{"formula": "Y₇CoI₁₂", "sg": "R-3, rhombohedral", "case": "Y-site Lu (LuY) (6-fold site), 7.14% Lu", "xc": "HSE", "lattice constant a [Å]": 15.54, "lattice constant c [Å]": 10.86, "mean distance from the doped site to its 6 nearest neighbours [Å]": 2.983, "change in volume per atom [%]": -0.221}
{"formula": "Li₂BaMg₂Si₂", "sg": "R-3m, rhombohedral", "experiment": "a = 4.578, c = 26.052 Å (293 K, diffraction)", "xc": "r²SCAN", "lattice constant a [Å]": 4.568, "lattice constant c [Å]": 26.18}